Compound & Symmetry & Case & Method & Remark & Theoretical bandgap energy [eV] & experiment \\
\hline
BiSb$_{3}$S$_{6}$ & - & nanosheet & PBE0@PBE & - & 2.97 & - \\
TaVO4 & P2/m & - & DFT-PBE & not the ground state & 0.00 & - \\
trigonal MoSeS & #164 & biaxially strained by +3.6% in the (0001) plane, cell otherwise fixed & revPBE & - & 0.40 & MoSeS (P3m1): optical gap 1.78 eV (film, 1 layer, 0 K, photoluminescence of the neutral exciton) \\
Mo5B2Si & I4/mcm & at 15 GPa & DFT-PBE & - & 0.00 & Mo5B2Si (I4/mcm) at ambient pressure: band gap 0 eV (a metal, no gap) \\
tetragonal ordered Hf$_{0.5}$Zr$_{0.5}$SiO$_{4}$ & #119 & - & SCAN & - & 5.39 & - \\
trigonal Cd$_{2}$CaAs$_{2}$ & #164 & constrained to the CaCd$_{2}$Sb$_{2}$ lattice & SCAN & doubtful: the gap is so narrow that the bands may be crossed or inverted & 0.14 & - \\
orthorhombic ordered In$_{0.5}$Al$_{0.5}$P$_{0.5}$Sb$_{0.5}$ & #25 & uniaxial [001] strain of +2.4%, laterally clamped & HSE06@PBE & - & 0.73 & - \\
InGaO3 & Cm & -1.6% uniaxial strain along [001] & HSE06@PBE & - & 2.79 & unstrained InGaO3 (β-Ga2O3 type, C2/m): band gap 3.3 eV (approximate) \\
VOCl & - & nanosheet & DFT-r2SCAN & - & 0.24 & - \\
BaPbTi2O6 & P4/mmm & at 15 GPa & DFT-PBEsol & - & 1.79 & - \\
hexagonal Ca$_{3}$SeTe$_{2}$ & #187 & - & TASK & - & 2.88 & - \\
antiperovskite Pd$_{3}$YB & - & - & DFT-PBEsol & - & 0.00 & - \\
wurtzite GaN & - & biaxially strained by +1.5% in the (0001) plane, cell otherwise fixed & GW (G₀W₀@PBE) & - & 2.84 & unstrained GaN (2H, P63mc): band gap 3.39 eV (300 K) \\
tetragonal ordered Ge$_{0.5}$Sn$_{0.5}$O & #99 & - & DFT-PBE & - & 0.66 & - \\
IrMoO5 & Amm2 & -2.4% biaxial strain in the (001) plane, other dimensions held & LAK & - & 0.00 & - \\
trigonal In$_{3}$NSb$_{2}$ & #156 & - & optB88-vdW & - & 0.00 & - \\